Calculated properties

## cubic CABB
r2SCAN results
lattice constant a: 11.34 Å
density: 4.836 g/cm³
mean distance to the nearest neighbour: 3.057 Å
shortest distance from Br to its first shell of neighbours: 2.813 Å
longest distance from Br to its first shell of neighbours: 2.857 Å
experiment: a = 11.278 Å (cubic double perovskite, 300 K, neutron powder diffraction)

## AlBNAs in R3m, +2.4% biaxial strain in the (10-10) plane
r2SCAN results
lattice constant a: 3.250 Å
lattice constant c: 16.64 Å
density: 4.083 g/cm³
mean distance to the nearest neighbour: 1.808 Å
shortest distance from As to its first shell of neighbours: 2.050 Å
longest distance from As to its first shell of neighbours: 2.075 Å

## wurtzite zinc(II) sulfide in P6<sub>3</sub>mc, -2% biaxial strain in the (0001) plane
PBEsol results
lattice constant a: 3.703 Å
lattice constant c: 6.286 Å
density: 4.335 g/cm³
mean distance to the nearest neighbour: 2.295 Å
shortest distance from S to its first shell of neighbours: 2.295 Å
longest distance from S to its first shell of neighbours: 2.310 Å
experiment: unstrained ZnS (wurtzite 2H, P63mc): density = 4.09 g/cm³ (X-ray density); unstrained ZnS (wurtzite, P63mc): a = 3.81, c = 6.23 Å

## zinc-blende AlP in F-43m, +1% uniaxial strain along [111]
PBEsol results
lattice constant a: 5.479 Å
density: 2.340 g/cm³
mean distance to the nearest neighbour: 2.370 Å
shortest distance from Al to its first shell of neighbours: 2.370 Å
longest distance from Al to its first shell of neighbours: 2.380 Å
mean transverse strain: -0.214 %
experiment: unstrained AlP (F-43m): a = 5.46 Å (300 K), density = 2.42 g/cm³

## zinc-blende CdTe in F-43m, at 1 GPa
PBEsol results
lattice constant a: 6.444 Å
density: 5.957 g/cm³
mean distance to the nearest neighbour: 2.790 Å
shortest distance from Te to its first shell of neighbours: 2.790 Å
longest distance from Te to its first shell of neighbours: 2.790 Å
change in volume: -2.233 %
experiment: CdTe (cubic, F-43m) at ambient pressure: density = 5.85 g/cm³; CdTe (β, cubic, F-43m) at ambient pressure: a = 6.48 Å

## NaCl-type strontium sulphide
PBEsol results
lattice constant a: 5.968 Å
density: 3.739 g/cm³
mean distance to the nearest neighbour: 2.984 Å
mean distance from S to its 6 nearest neighbours: 2.984 Å
experiment: a = 6.024 Å (rock-salt (B1)), density = 3.7 g/cm³ (NaCl type)

## Ru2Al3 in I4/mmm
PBEsol results
lattice constant a: 3.075 Å
lattice constant c: 14.24 Å
density: 6.983 g/cm³
mean distance to the nearest neighbour: 2.536 Å

## hexagonal ReB2 in P63/mmc, at 8 GPa
PBEsol results
lattice constant a: 2.868 Å
lattice constant c: 7.410 Å
density: 13.08 g/cm³
mean distance to the nearest neighbour: 1.939 Å
shortest distance from Re to its first shell of neighbours: 2.210 Å
longest distance from Re to its first shell of neighbours: 2.231 Å
experiment: ReB2 (hexagonal ReB2 type, P63/mmc) at ambient pressure: a = 2.901, c = 7.482 Å (powder X-ray diffraction); ReB2 (hexagonal, P63/mmc) at ambient pressure: density = 12.68 g/cm³ (theoretical density)

## marcasite-type iron diselenide in Pnnm
PBEsol results
lattice constant a: 4.725 Å
lattice constant b: 5.694 Å
lattice constant c: 3.549 Å
density: 7.436 g/cm³
mean distance to the nearest neighbour: 2.330 Å
shortest distance from Se to its first shell of neighbours: 2.330 Å
experiment: a = 4.801, b = 5.787, c = 3.586 Å (single crystal, on the paper's own axes), density = 7.134 g/cm³ (ferroselite, 298 K, X-ray cell volume)

## L12 AuCu<sub>3</sub>
PBEsol results
lattice constant a: 3.713 Å
density: 12.57 g/cm³
mean distance to the nearest neighbour: 2.626 Å
experiment: a = 3.746 Å (polycrystal, X-ray diffraction)

## Al<sub>2</sub>PAs in P3m1
PBEsol results
lattice constant a: 3.933 Å
lattice constant c: 6.463 Å
density: 3.065 g/cm³
mean distance to the nearest neighbour: 2.395 Å
shortest distance from P to its first shell of neighbours: 2.378 Å
longest distance from P to its first shell of neighbours: 2.392 Å

## wurtzite BP in P63mc, at 8 GPa
PBEsol results
lattice constant a: 3.133 Å
lattice constant c: 5.201 Å
density: 3.138 g/cm³
mean distance to the nearest neighbour: 1.924 Å
shortest distance from B to its first shell of neighbours: 1.924 Å
longest distance from B to its first shell of neighbours: 1.944 Å
experiment: BP (cubic, F-43m) at ambient pressure: density = 2.97 g/cm³ (theoretical density)